Computed values

SCAN gives monoclinic ordered Hf0.5Ti0.5VN2 [#10] a density of states within about 0.2 eV of the Fermi energy of 0.498 states/eV per atom. DFT-PBE predicts that CoNiSi2Bi2 [R3m] has a density of states within about 0.2 eV of the Fermi energy of 0.531 states/eV per atom. DFT (LDA) gives rock-salt ZrN [#225] a density of states within about 0.2 eV of the Fermi energy of 0.338 states/eV per atom, a mean carrier speed at the Fermi energy of 10.11 10⁵ m/s, an unscreened plasma energy averaged over polarisation directions of 8.706 eV and a ⟨ρλ⟩ (orientational average) of 6.734 10⁻¹⁶ Ω m². In the lab, ZrN (Fm-3m) shows a plasma energy of 7.66 eV (film, 295 K, Drude-Lorentz fit to published optical spectra). DFT-PBEsol gives orthorhombic Nb3CN2 [#38] a density of states within about 0.2 eV of the Fermi energy of 0.260 states/eV per atom. DFT-PBE predicts that BaNi2AsBi [I4mm] has a density of states within about 0.2 eV of the Fermi energy of 0.718 states/eV per atom. DFT-PBE predicts that Co3Ag3Sb2 [P4mm] has a density of states within about 0.2 eV of the Fermi energy of 0.965 states/eV per atom, a spin polarization P close to the Fermi level of -52.08 % and a maximum site-projected spin moment of 1.579 Bohr magnetons. DFT-PBE gives tetragonal SrNi2Ge2 [#139] a density of states within about 0.2 eV of the Fermi energy of 0.638 states/eV per atom. DFT-r2SCAN predicts that rhombohedral Li2CdSnGe2 [#160] has a density of states within about 0.2 eV of the Fermi energy of 0.134 states/eV per atom.